DFT results

Y3InO6 [R-3] was studied in HSE06 hybrid DFT, where its theoretical band gap E_g equals 5.22 eV. When Y1.5In0.5O3 (alloy, Ia-3) is measured, the band gap is 4.7 eV (film, UV-vis transmission).

Within r2SCAN meta-GGA, tetragonal Sr5Sn3 [I4/mcm] is found to have a bulk modulus K of 29 GPa.

Within r2SCAN+rVV10, rhombohedral HgGaSbTe [R3m] (temperature: 300, grain: 1) (remark: without scattering by electrons) is found to have a highest principal lattice thermal conductivity (LTC) at 300 K from an r2SCAN phonon BTE calculation of 2.14 W/m-K, a κ_L (avg., isotopically pure, 300 K, r2SCAN-BTE) of 1.83 W/m-K, an aa component of the lattice thermal conductivity tensor at 300 K (BTE with r2SCAN force constants) of 2.14 W/m-K, a b-axis lattice thermal conductivity at 300 K from the Boltzmann transport equation with r2SCAN of 2.14 W/m-K and a c-axis lattice thermal conductivity at 300 K from the Boltzmann transport equation with r2SCAN of 1.20 W/m-K.

Within r2SCAN meta-GGA, the (110) facet of triclinic Cs2K2Cd3O5 [P-1] is found to have a specific surface energy of 0.38 J m⁻².

monoclinic Li4Ca2MgGe2N6 [C2/m] was studied in r2SCAN meta-GGA, where its crystallographic density D_x equals 3.56 g cm⁻³, its energy above the convex hull of competing phases equals -13 meV per atom and its cohesive energy equals 4.03 eV/atom.

SbAs2Se6 [C2/c] was studied in r2SCAN meta-GGA, where its resistivity ρ at 300 K equals 247.0 μΩ cm.

rhombohedral MnTi3Se6 [R-3] was studied in Boltzmann equation in r2SCAN (remark: without scattering by electrons or spins), where its highest-to-lowest directional ratio of lattice thermal conductivity κ_l at 300 K obtained by solving the BTE with r2SCAN force constants equals 2.03, its lattice thermal conductivity along the least conductive direction at 300 K (BTE, r2SCAN) equals 1.53 W/m-K and its average κ_L (r2SCAN, 300 K) equals 2.59 W/m-K.

Within derived from AMSET without the carriers' screening of phonons (r2SCAN's bands fitted to HSE06's, with spin-orbit coupling), and from the phonons' Boltzmann equation (r2SCAN+rVV10), orthorhombic Y2SeS2 [Immm] is found to have a ZT_max (p-type, T = 600 K, κ_ph scaled from 300 K) of 0.082.

Within G₀W₀@r2SCAN (with r2SCAN's spin-orbit coupling added), orthorhombic strontium zirconium oxide [Pnma] is found to have a theoretical E_g^dir (G0W0+SOC) of 5.93 eV and a theoretical offset of the smallest direct gap above the band gap in G0W0 with SOC of 0.03 eV.

TiSnTe4 [Cmc21] was studied in HSE06+D3, where its theoretical band gap E_g equals 0.40 eV.

Within DFT (PBEsol), hexagonal Ni6Si2B [P-62m] is found to have a rigidity modulus of 85 GPa and an elastic modulus of 228 GPa.

rhombohedral HfZr3C4 [R-3m] was studied in r2SCAN meta-GGA, where its crystallographic density D_x equals 8.03 g cm⁻³, its energy above the convex hull of competing phases equals 2 meV per atom, its cohesive energy equals 7.76 eV/atom and its Fermi-level density of states equals 0.12 per eV per atom.

Within r2SCAN, at 300 K with vibrations, type-I clathrate Ba4Au3Si20 is found to have an equilibrium volume at 300 K (r2SCAN + phonons) of 21.39 Å³ per atom. Experiment gives it a volume of 20.96 Å³/atom (diffraction).

Within r2SCAN meta-GGA, the (001) surface of Cu2ZnGeSeS3 [Cm] (remark: may be polar) is found to have a specific surface energy of 1.07 J m⁻².

cubic GaTa4Te4Se4 [F-43m] was studied in G₀W₀@r2SCAN, where its reduction in band dispersion at E_F by G₀W₀ corrections to r²SCAN equals -8 %, its G0W0 occupied bandwidth (r2SCAN starting point) equals 0.18 eV and its quasiparticle renormalization factor Z at E_F from G₀W₀ on top of r²SCAN equals 0.651.

Within r2SCAN meta-GGA, tetragonal CuCd2AlS4 [I-4] is found to have a volume per atom of 21.6 Å³ per atom.